Calculated properties

Q: What does HSE06+D3(BJ) give for indium(II) telluride (#12) (remark: doubtful: the step to a band edge, which was taken from another method's bands, may not hold here)?
A: The calculated bandgap energy is 0.54 eV.
Measurements on InTe (tetragonal TlSe-type, I4/mcm) find a band gap of 0.4 eV (77 K, scanning tunnelling spectroscopy).

Task: estimate the PBE+D3(BJ) result for H2CdO2 (#164) (uniaxial strain ∥ [0001]: -1.5%).
Answer: average transverse strain 0.230 %

Task: estimate the rev-vdW-DF2 result for Pb5S3Te2 (#139) (under biaxial strain of -0.75% in the (110) plane).
Answer: calculated min. direct gap 0.223 eV

Q: What does DFT (r2SCAN) give for GeSiO4 (#9)?
A: The minimum first-shell distance around O is 1.600 Å and the longest O bond length in the first coordination shell is 1.743 Å.

Q: What does DFT (LDA) give for WMo2Pt6 (#12) (remark: doubtful: it includes the strain energy of another functional's geometry)?
A: The heat of formation is -0.40 eV per atom.

Q: What does hybrid DFT (HSE06) give for KBiRu2O6 (Imm2)?
A: The calculated bandgap energy is 0.00 eV.

Task: estimate the DFT-PBE result for Sc3AlO6 (#146).
Answer: theoretical density 3.867 g/cm3, mean distance to the closest neighbouring atom 1.990 Å, cell length a 5.238 Å, cell length c 13.98 Å and average of the 6 shortest interatomic distances from the Al site 1.964 Å

Task: estimate the PET-OMat-S (machine-learned potential) result for Ni2LiAg3H4 (#38).
Answer: bulk modulus 86 GPa

Q: What does DFT-PBEsol give for La2Ni2I (#187) (under biaxial strain of -1.5% in the (11-20) plane)?
A: The cell length a is 4.035 Å, the cell length c is 8.576 Å, the theoretical density is 7.052 g/cm3, the mean distance to the closest neighbouring atom is 2.789 Å, the minimum first-shell distance around I is 3.406 Å and the longest I bond length in the first coordination shell is 3.407 Å.
When unstrained La2Ni2I (P-6m2) is measured, a = 4.139, c = 8.814 Å (296 K, X-ray diffraction).

Q: What does DFT (LDA) give for 1T-titanium(IV) selenide (under biaxial strain of +2% in the (0001) plane) (remark: without LO-TO splitting)?
A: The highest phonon wavenumber at q = 0 (without LO–TO splitting) is 301 cm^-1.

Q: What does GFN1-xTB (tight binding) give for a sheet of Ti2Se3S (+3% biaxial strain in its plane)?
A: The E(ε) − E(0) is 10.89 meV/atom and the average in-plane stress (tensile positive) is 1.704 N/m.

Q: What does MACE-MPA-0 (machine-learned potential) give for Fe3Pt2Ni3 (#99) (remark: without LO-TO splitting)?
A: The highest phonon wavenumber at q = 0 (without LO–TO splitting) is 239 cm^-1.

Q: What does HSEsol give for titanium orthosilicate (#44)?
A: The calculated bandgap energy is 5.57 eV.

Task: estimate the DFT-PBE result for MnNbSn2 (P21).
Answer: N(E) within ~0.2 eV of EF 0.689 states/eV per atom, spin polarization near the Fermi level -3.14 % and largest local magnetic moment (spin contribution) 3.022 Bohr magnetons

Task: estimate the Tersoff (force field) result for Ge4Si (#12) (under biaxial strain of -1.6% in the (100) plane).
Answer: E(ε) − E(0) 6.520 meV/atom and avg. in-plane stress (+ = tension) -3.033 GPa

Task: estimate the PET-OMat-S (machine-learned potential) result for HfW2N3 (P2/m).
Answer: bulk modulus 276 GPa

Q: What does PBE+U give for FeMnVO6 (#102)?
A: The largest local magnetic moment (spin contribution) is 4.270 Bohr magnetons.

Task: estimate the DFT-PBEsol result for LaY3O6 (#148) (R3 configuration, 12% heteroatomic pairs).
Answer: total energy minus that of the R3 configuration in which 50% of pairs are unlike 7.820 meV/atom

Task: estimate the GFN1-xTB (tight binding) result for SnSi2Ge3 (#44).
Answer: atomic volume 24.4 Å³ per atom

Q: What does DFT (r2SCAN) give for low cristobalite (silicon(IV) oxide)?
A: The bulk modulus is 15 GPa.
Experimentally, it has a bulk modulus of 11.5 GPa (α-cristobalite (cristobalite I)).

Q: What does SCAN give for Pb2SnHfO6 (R3m)?
A: The me* is 0.35 m₀.

Q: What does DFT-PBE give for AgCu3Ni2Sn2 (#160) (P = 5 GPa)?
A: The N(E) within ~0.2 eV of EF is 0.395 states/eV per atom.

Q: What does DFT (r2SCAN) give for GaAl2As2Sb (P3m1)?
A: The me* is 0.08 m₀.

Q: What does GFN1-xTB (tight binding) give for dititanium carbide (#227) (under biaxial strain of -1.5% in the (001) plane)?
A: The E(ε) − E(0) is 5.166 meV/atom and the avg. in-plane stress (+ = tension) is -4.866 GPa.